First-principles data

PbKP [Imma, orthorhombic]; r2SCAN+rVV10 (remark: doubtful: it includes the strain energy of another functional's geometry); energy of mixing from KPb2 and KP2 in the Fd-3m structure -64.38 meV/atom
Janus SnSSe [P3m1, trigonal], two-dimensional structure, 5 layers; vdW-DF2 (remark: doubtful); electron affinity 6.05 eV
Cd₂CaP₂ [P3̄m1, trigonal], (112̄0) face, 8.5 Å film; LAK; electron affinity 3.38 eV
Sc2InN3, (001) film, about 10 Å thick ({110} on the underlying cubic axes), with Y for the outermost Sc; revPBE; ionization energy 2.34 eV
Cs3KTl4O4 [P1]; PBEsol; transverse speed of sound in a polycrystal 1.266 km/s; elastic Debye temperature 140.2 K
TiNbGe4 [F222], neutral Ge vacancy (14-fold site), 36-atom cell, from the pure elements; PBEsol; formation energy 1.50 eV
InOCl [Pmmn], sheet, 1 layer; PBE+D3(BJ); ionization energy 7.68 eV
NiFe₄ [Fmmm, orthorhombic]; WC; density of states within about 0.4 eV of the Fermi level 0.984 states/eV per atom; spin polarisation near the Fermi level -5.38 %; largest spin moment on one atom 2.419 μB
ZnCuSe₂ [R3m, rhombohedral]; PBEsol; volume 21.0 Å³/atom
NbSeTe [P-3m1], sheet, 2 layers; rev-vdW-DF2; density of states within about 0.2 eV of the Fermi level 0.976 states/eV per atom
YLaO₃ [P3̄m1, trigonal], (112̄0) face, 5.6 Å film; PBE (remark: doubtful: it includes the strain energy of another functional's geometry); surface energy 1.21 J/m2
CdPb₃S₄ [R3̄m, rhombohedral], (112̄0) face, 10.4 Å film; PBE; mean distance to the nearest neighbour 2.681 Å; distance between the film's outermost nuclei 8.632 Å; shortest distance between two atoms 2.450 Å
Bi₂O₂S [Fmmm, orthorhombic], neutral sulfur-site vacancy (VS), 25-atom cell; r2SCAN; computed widest gap near the Fermi level 1.010 eV; computed gap between filled and empty levels 0.000 eV
MoWSeTe₃ [C2/m, monoclinic]; HSE06@PBE; computed smallest direct gap 1.447 eV
MoWTaN₃ [P3m1, trigonal], neutral tantalum-site vacancy (VTa), 24-atom cell; PBE; density of states within about 0.4 eV of the Fermi level 0.357 states/eV per atom
In5GaSe6, sheet; r2SCAN (remark: doubtful: it includes the strain energy of another functional's geometry); formation energy -0.66 eV/atom
HfNbC2 [P4/mmm], Ta substituting for Hf, 1 in 8; LDA (remark: doubtful: it includes the strain energy of another functional's geometry); substitution energy 0.65 eV
InBP₂ [R3m, rhombohedral], (112̄0) face, 3.7 Å film; PW91; ionization energy 5.43 eV
ScInO3 [R-3], (0001) surface, 14.3 Å film; HSEsol; computed smallest direct gap 4.415 eV
Pb₃C₂Ge [P3m1, trigonal], (112̄0) face, 6.0 Å film; r2SCAN; density of states within about 0.2 eV of the Fermi level 0.238 states/eV per atom
Ge4Si [C2/m], neutral Si interstitial, 30-atom cell, Si-rich; PBE; formation energy 3.17 eV
PbSb2O6-type CaSb₂O₆ [P3̄1m, trigonal]; HSE06@PBE; computed widest gap near the Fermi level 4.786 eV; computed gap between filled and empty levels 4.786 eV; vs experimental value: band gap = 3.6 eV (layered structure)
GaS [R3̄m, rhombohedral], two-dimensional structure, 2 layers; PBE+D3(BJ); computed band gap 2.00 eV; vs experimental value: GaS (3-layer polytype, R-3m): band gap = 2.55 eV (film, room-temperature photoluminescence)
CdI2-type MgI2 [P-3m1]; PBE+D3(BJ); mean electronic relative permittivity 4.365; long-wavelength refractive index (mean over directions) 2.089; birefringence (extraordinary less ordinary index) -0.115